Simulation summary

LiRbTe [P4/nmm] by HSE06+D3 → volume 29.5 Å³ per atom
CuMg2GaSe4 [I-42m] by r²SCAN+rVV10 → volume 23.7 Å³ per atom
Ca6O8V [Fm-3m] by r²SCAN+U → volume 13.8 Å³ per atom
SrTl2 [P63/mmc] by optB86b-vdW → volume 31.3 Å³ per atom [experiment: volume = 30.53 Å³/atom (diffraction)]